DFT results

Formula & Symmetry & Functional & Result & expt. \\
\hline
orthorhombic Y$_5$Pt$_2$In$_4$ & Pbam & PBEsol, at 300 K with vibrations & PBEsol volume at 300 K including vibrational effects 23.87 Å³/atom & - \\
triclinic P$_2$S$_2$Br$_4$ & P1 & r2SCAN+D4 & mean atomic volume 32 Å³/atom & - \\
Cs2Ti2O5 & P-43m & r2SCAN & magnetic moment per atom 0.0 μB per atom & - \\
orthorhombic Fe$_4$O$_5$Cl$_2$ & Immm & r2SCAN+U+rVV10 & magnetic moment per atom 0.0 μB per atom & - \\
trigonal LiCuO$_2$ & P3m1 & r2SCAN & magnetic moment per atom 0.0 μB per atom & - \\
tetragonal BaCaRh$_4$P$_4$ & P4/mmm & r2SCAN & theoretical VBM–CBM gap 0.0 eV & - \\
Gd2YbSnC & P4/mmm & r2SCAN & crystal density 8.62 g/cm³; energy relative to competing phases -40 meV atom⁻¹; E$_{coh}$ per atom 4.87 eV per atom; Fermi-level density of states 0.78 per eV per atom & - \\
monoclinic BaGe$_2$S$_5$ & Cm & HSEsol & mean atomic volume 24 Å³/atom & BaGe2S5 (Fd-3m): volume 25.84 Å³/atom (diffraction) \\
hexagonal TiMoC$_2$ & P6$_3$/mmc & r2SCAN & magnetic moment per atom 0.0 μB per atom & - \\
monoclinic Fe$_3$GaO$_6$ & Pc & r2SCAN & theoretical VBM–CBM gap 1.6 eV & - \\
cubic RbTlCl$_2$ & Fm-3m & HSEsol & theoretical minimum direct band gap 5.14 eV; theoretical SOC-corrected band gap 4.40 eV; crystal density 5.32 g/cm³; energy relative to competing phases 29 meV atom⁻¹ & - \\
Li2SnF6 & P-31m & r2SCAN+rVV10 & shear modulus G 45 GPa; Young's modulus 112 GPa & - \\
Na2SO4 & Fd-3m & r2SCAN & theoretical VBM–CBM gap 5.5 eV & - \\
tetragonal Ba$_2$CuZrO$_5$ & P4/mmm & PBEsol & W (frontier d-orbital bandwidth) 1.10 eV; maximum hopping amplitude t$_{max}$ of the frontier d bands 0.124 eV; energy spread of the frontier d-orbital levels 0.00 eV & - \\
P4S3 & R3m & r2SCAN+rVV10 & crystal density 2.17 g/cm³; energy relative to competing phases 5 meV atom⁻¹; E$_{coh}$ per atom 3.50 eV per atom & P4S3 (Pnma): density 2.03 g/cm³ (290 K, flotation) \\
Cr6NiPt & Pm-3 & r2SCAN & crystal density 8.95 g/cm³; energy relative to competing phases 128 meV atom⁻¹; E$_{coh}$ per atom 3.90 eV per atom; Fermi-level density of states 0.62 per eV per atom & - \\